Simulation summary

DFT-LDA predicts that PbSnSTe (space group Cm) has a calculated band-gap energy of 0.0 eV.

PET-OMat-S+D3(BJ) (machine-learned potential) predicts that PbZnTe2 (space group P-6m2) (under 2 GPa pressure) has a V/N of 33 Å³/atom.

DFT (PBE) gives alpha-Ti3C2Si (-1.5% isotropic strain within the (0001) plane) a calculated band-gap energy of 0.0 eV. In experiments on unstrained Ti3C2Si (P63/mmc), the band gap is 0 eV (a metal, no gap).

DFT (PBEsol) predicts that SnZrSe3 (space group R3m) (on the lattice of SnZrS3) has a mean nearest-neighbor separation of 2.567 Å and an average Se-site bond length (3 nearest neighbors) of 2.612 Å.

PET-OMat-S (machine-learned potential) predicts that ZrRuCoSi2 (space group I-4m2) has a bulk elastic modulus of 177 GPa.

r2SCAN meta-GGA gives PtNiSi (space group F-43m) a density of states within about 0.2 eV of the Fermi energy of 0.494 states/eV per atom and a mean magnitude of the group velocity on the Fermi surface of 5.786 10⁵ m/s.

r2SCAN meta-GGA predicts that WCu (space group P4/mmm) has a density of states within about 0.2 eV of the Fermi energy of 0.774 states/eV per atom and a mean magnitude of the group velocity on the Fermi surface of 4.932 10⁵ m/s.

EAM (force field) gives Cu2AuAl (space group Fm-3m) (under 2.5 GPa pressure) a lowest Γ-point phonon frequency excluding acoustic modes (imaginary reported as negative) of 153.4 cm⁻¹.

DFT (PBE) gives VWS2Se2 (space group P-6m2) (at the lattice parameters of TaWS2Se2) a magnetization M of 0.2 Bohr magnetons per atom.

DFT (PBEsol) predicts that SnGe2N4 (space group R3m) has a lowest Γ-point phonon frequency excluding acoustic modes (imaginary reported as negative) of 122.1 cm⁻¹.

PET-OMat-S (machine-learned potential) predicts that rutile TiO2 (space group P42/mnm) (+1.2% biaxial strain in the (110) plane) has an E_strain of 5.354 meV/atom and an average in-plane stress (tensile positive) of 6.481 GPa.

DFT (PBEsol) predicts that ordered Cd0.5Zn0.5S (space group P3m1) (+3% isotropic strain within the (0001) plane) has a V/N of 23 Å³/atom.

DFT-LDA predicts that wurtzite AlN has a lowest Γ-point phonon frequency excluding acoustic modes (imaginary reported as negative) of 238.9 cm⁻¹.

DFT (PBEsol) predicts that BiSbTe (space group P3m1) (+1.5% uniaxial strain along [1-100]) has a uniaxial tensile stress (negative in compression) of 0.559 GPa.

vdW-DF-C09 predicts that BaSnP2O8 (space group C2/m) has a conduction-band effective mass of 0.68 mₑ.

DFT (PBEsol) predicts that BiCl3 (space group Pm-3m) ((001)-plane biaxial strain: +2%, cell clamped out of plane) has a mean nearest-neighbor separation of 2.712 Å, a minimum distance from Cl to its nearest neighbors of 2.686 Å and a maximum first-shell bond length around chlorine of 2.739 Å.

PBE+D3(BJ) gives CaCdCl4 (space group P2/m) a bulk elastic modulus of 18 GPa.

SevenNet-l3i5 (machine-learned potential) predicts that PbSn2Se3 (space group P-3m1) (-3% uniaxial strain along [0001]) has a V/N of 28 Å³/atom.

DFT (PBEsol) predicts that Zr2PtNiSi4 (space group Pm) has an average Zr-site bond length (10 nearest neighbors) of 2.849 Å.

SevenNet-0 (machine-learned potential) gives rock-salt InN (-0.75% isotropic strain within the (001) plane) (remark: without LO-TO splitting) a maximum zone-center phonon frequency (no LO-TO splitting) of 301 cm⁻¹. In experiments on InN (F-43m), the highest zone-centre phonon is 457 cm⁻¹ (film, Raman scattering).

DFT (PBEsol) predicts that InBSb2 (space group P3m1) (remark: without LO-TO splitting) has a maximum zone-center phonon frequency (no LO-TO splitting) of 506 cm⁻¹.

PET-OMat-S (machine-learned potential) gives Cd2ZnSe2Te (space group Immm) a lowest Γ-point phonon frequency excluding acoustic modes (imaginary reported as negative) of -35.27 cm⁻¹.

DFT (PBEsol) predicts that ordered Hg0.5Zn0.5S (space group P3m1) (remark: doubtful: it includes the strain energy of another functional's geometry) has an enthalpy of formation of -0.5 eV atom⁻¹.

DFT (PBEsol) gives RuCuAg (space group I4mm) a density of states within about 0.2 eV of the Fermi energy of 0.934 states/eV per atom and a mean magnitude of the group velocity on the Fermi surface of 3.659 10⁵ m/s.

r2SCAN meta-GGA gives BaFe2ZrO6 (space group P4/mmm) a density of states within about 0.2 eV of the Fermi energy of 0.450 states/eV per atom, a spin polarisation near the Fermi level of -61.17 % and a highest spin magnetic moment among all atomic sites of 3.533 μB.

HSE06 hybrid DFT gives HfZr2TiO8 (space group I-42m) (-1% biaxial strain in the (110) plane) a calculated minimum vertical band gap of 5.283 eV.

MACE-MPA-0 (machine-learned potential) predicts that InAlO3 (space group Cm) (-1% isotropic strain within the (001) plane) has an E_strain of 0.912 meV/atom and an average in-plane stress (tensile positive) of -1.016 GPa.

RPBE gives Sb (space group Pm-3m) (under 1.5 GPa pressure) a DOS(E_F) of 0.486 states/eV per atom and a mean magnitude of the group velocity on the Fermi surface of 15.96 10⁵ m/s.

HSE06@PBE gives ordered Sn0.5Ge0.25Si0.25O2 (space group Pm) (+1.5% isotropic strain within the (001) plane) a calculated band-gap energy of 3.2 eV.

DFT (PBE) gives Na2NiTiO4 (space group P2/m) (+1.5% isotropic strain within the (100) plane) a unit cell dimension a of 5.196 Å, a b of 3.087 Å, a lattice parameter c of 5.762 Å, a ρ of 4.113 g cm⁻³, a mean nearest-neighbor separation of 2.106 Å and a minimum distance from Ti to its nearest neighbors of 1.966 Å. As measured, unstrained Na2NiTiO4 (NaFeO2 type, R-3m) has a density of 4.29 g/cm³ (X-ray density).

PBE+U predicts that Na2LiGdGa8 (space group P6/mmm) has a unit cell dimension a of 4.414 Å and a lattice parameter c of 14.91 Å.

rVV10 gives Ge2Sc2Te5 (space group P-3m1) ((0001)-plane biaxial strain: +2.4%, cell clamped out of plane) a lowest Γ-point phonon frequency excluding acoustic modes (imaginary reported as negative) of -57.76 cm⁻¹.